Calculated properties

CdTeMoO6 (P-421m), sheet, 2 layers
functional: HSE06@PBE
calculated minimum direct band gap: 4.661 eV
lab value: bulk CdTeMoO6 (tetragonal, P-421m): band gap 3.59 eV

monoclinic PdPt3Si4 (Pm, No. 6)
functional: GGA-PBEsol
lattice parameter a: 5.562 Å
cell length b: 3.582 Å
lattice parameter c: 5.944 Å

trigonal BiAlV(0001) surface (P3_112, No. 151), 7.2 Å film
functional: vdW-DF-cx
DOS within ~0.2 eV of E_F: 0.839 states/eV per atom
degree of spin polarisation around E_F: 61.73 %
largest on-site spin moment: 2.557 μ_B

rhombohedral Ge3Sn2SiN8 (R-3m, No. 166)
functional: GGA-PBEsol
cell volume per atom: 11 Å3/atom

θ-TaN (P-6m2)
functional: GGA-PBE
cell volume per atom: 11 Å3/atom
lab value: volume 10.78 Å³/atom (diffraction)

tetragonal ScYN2(100) surface (P4/nmm, No. 129), 6.7 Å film
functional: HSE
VBM depth below vacuum: 3.7 eV

trigonal ScInCu2O4 (P-3m1, No. 164)
functional: MACE-MPA-0 (machine-learned potential)
ΔH_f: -1.9 eV atom⁻¹

tetragonal TaHfC2(110) surface (P4/mmm, No. 123), 9.0 Å film
functional: GGA-PBEsol
surface energy γ: 1.8 J m⁻²